| Formula | Symmetry | Case | experiment | Method | Remark | Result |
|---|---|---|---|---|---|---|
| LiTaO₃ | Pnma | - | LiTaO3 (R3c): smallest direct gap 4.9 eV (298 K) | TASK | - | calculated minimum direct energy gap 3.752 eV |
| KRuO₃ | R-3 | (0001) plane strained biaxially by +3% | - | GGA-PBEsol | doubtful: the average over energy may be far from the value at the Fermi level itself, and can even change the other way | electronic density of states near the Fermi level (within about 0.2 eV) 0.547 states/eV per atom |
| ScRh₂Ga₄ | R-3m | - | - | r²SCAN | - | electronic density of states near the Fermi level (within about 0.2 eV) 0.452 states/eV per atom; Hill-averaged shear modulus G_H 40.67 GPa; Young's modulus (Voigt–Reuss–Hill average) 110.9 GPa; elastic stiffness constant C11 220.2 GPa; elastic stiffness constant C12 126.3 GPa; elastic stiffness constant C13 77.12 GPa |
| ZrMo₂O₈ | P-3m1 | at p = 6 GPa | ZrMo2O8 (C2/c) at ambient pressure: volume 13.00 Å³/atom (diffraction) | r2SCAN+rVV10 | - | volume 12.4 Å³/atom |
| cubic perovskite AgNiF3 | Pm-3m | - | - | mBJ | - | magnetic moment per atom 0.00 μ_B/atom |
| β-USi₂ | - | (10-10) plane strained biaxially by +3% | - | MS-B86bl | - | electronic density of states near the Fermi level (within about 0.2 eV) 1.615 states/eV per atom; mean Fermi speed 1.843 10⁵ m/s; spin polarisation near the Fermi level 49.45 %; largest on-site spin moment 1.673 μB; strain energy 15.11 meV atom⁻¹; average in-plane normal stress (+ tensile, − compressive) 4.652 GPa |
| LaSc₃O₆ | Imm2 | - | - | SCAN | - | calculated band gap 4.14 eV |
| HgBe₄SSe₄ | R3m | - | - | r²SCAN | - | average electron effective mass 0.31 m_0 |
| PbH3Br | Cmc21 | - | - | MACE-MPA-0+D3(BJ) (machine-learned potential) | doubtful: it relaxed to a cell whose proportions differ from the given one's by over 8% | E_form 0.03 eV atom⁻¹ |
| Y₃Tl | Pm-3m | - | - | HSE06 | - | volume 29.1 Å³/atom |
| TiZrCN | P4mm | - | - | optB88-vdW | - | volume 11.5 Å³/atom |
| MgZnTiO₄ | Cm | - | - | r²SCAN | - | density ρ 4.095 g/cc; average nearest-neighbor distance 1.926 angstrom; lattice parameter along the a axis 11.06 angstrom; b-axis lattice constant 3.119 angstrom; lattice parameter c 4.985 angstrom; lattice parameter β (conventional cell) 108.1 ° |
| Rh₄CuAl₅ | P4/mmm | (001) plane strained biaxially by -2.4% | - | LAK | doubtful | electronic density of states near the Fermi level (within about 0.2 eV) 0.230 states/eV per atom |
| Li2Ga2SiS6 | Cc | - | - | MACE-MPA-0+D3(BJ) (machine-learned potential) | without LO-TO splitting | highest optical phonon frequency at Γ 565 1/cm |
| Sr2FeTaO6 | P4/mmm | +3% biaxial strain in the (001) plane | - | LAK | - | largest on-site spin moment 4.198 μB |
| BiVO₄ | Cmcm | - | - | GGA-PBEsol | - | average electron effective mass 0.99 m_0 |
| γ′-Ni3Al | Pm-3m | - | formation enthalpy -160 kJ/mol (give or take 0.017, at room temperature, by solution calorimetry) | LDA | - | E_form -0.45 eV atom⁻¹ |
| Ti₉O₁₇ | P-1 | (010) plane strained biaxially by -2% | - | GFN1-xTB (tight binding) | - | electronic density of states near the Fermi level (within about 0.4 eV) 0.871 states/eV per atom; strain energy 6.595 meV atom⁻¹; average in-plane normal stress (+ tensile, − compressive) -6.032 GPa |
| Al₂TiO₅ | Pnnm | at p = 10 GPa | - | MS2 | doubtful | hole eff. mass (directional harmonic avg.) 3.293 m_0 |
| Y3RhAgPdGa3 | P-6 | -1.5% uniaxial strain along [11-20] | - | r²SCAN | - | lattice parameter along the a axis 7.343 angstrom; lattice parameter c 3.847 angstrom; density ρ 7.402 g/cc; average nearest-neighbor distance 2.752 angstrom; shortest Pd–neighbor distance in the first coordination shell 2.778 angstrom; distance from palladium to the furthest atom in its first coordination sphere 2.909 angstrom |
| La₃Cu₂Sn₄ | C2/m | +2% biaxial strain in (100), no Poisson relaxation | - | HISS | - | calculated band gap 0.00 eV |
| Hf₄ZrSe₈Te₂ | P3m1 | at p = 8 GPa | - | rVV10 | - | electronic density of states near the Fermi level (within about 0.4 eV) 0.219 states/eV per atom |
| CrMnRh₄Al₂ | P4/mmm | - | - | PBEsol+DMFT | - | calculated band gap 0.00 eV |
| InSe | I4/mmm | -3% biaxial strain in (110), no Poisson relaxation | - | PET-MAD-S 1.6 (machine-learned potential) | - | strain energy 23.27 meV atom⁻¹; average in-plane normal stress (+ tensile, − compressive) -5.521 GPa |
| Co3NiCu2 | P4mm | +1% biaxial strain in the (001) plane, other dimensions held | - | SCAN+rVV10 | - | magnetic moment per atom 1.02 μ_B/atom |
| Pb4ZnS3Se2 | I4mm | on the lattice of Pb4CdS3Se2 | - | HSE06 | - | calculated minimum direct energy gap 1.545 eV |
| BiAsTe₃ | R3m | - | - | HISS+SOC | - | calculated band gap 0.20 eV |
| GaB₃N₃As | P3m1 | - | - | SevenNet-l3i5 (machine-learned potential) | - | E_form -0.17 eV atom⁻¹ |
| RuZr₅N₅ | C2/m | - | - | rMS-RPBEl | - | electronic density of states near the Fermi level (within about 0.4 eV) 0.526 states/eV per atom |
| PtSi₂O₄ | P2₁/c | uniaxial strain ε = -1% along [100] | - | r2SCAN+rVV10 | - | strain energy 1.144 meV atom⁻¹; stress along the uniaxial loading direction (positive for tension) -3.323 GPa |
| Fe4IrAl5 | P4/mmm | -1.6% biaxial strain in the (001) plane | - | PBEsol+SOC | - | magnetic moment per atom 0.25 μ_B/atom |
| KBaMo6S6 | P-6 | - | - | r²SCAN | - | density ρ 5.359 g/cc; average nearest-neighbor distance 2.630 angstrom; lattice parameter along the a axis 8.739 angstrom; lattice parameter c 4.424 angstrom; S-site bond length averaged over the 4 nearest neighbours 2.569 angstrom |